## trigonal La3LuO6 (space group P3m1, No. 156), under uniaxial strain of +3.6% in the [0001] direction
DSH+SOC results
computed band gap: 6.48 eV

## α-Sr2VO4 (space group I4/mmm, No. 139), biaxial ε∥ = +3%, (001) plane
PBEsol+DMFT results
computed band gap: 0.00 eV
experiment: Sr2VO4 (I4/mmm): band gap = 0.2 eV (film, optical conductivity)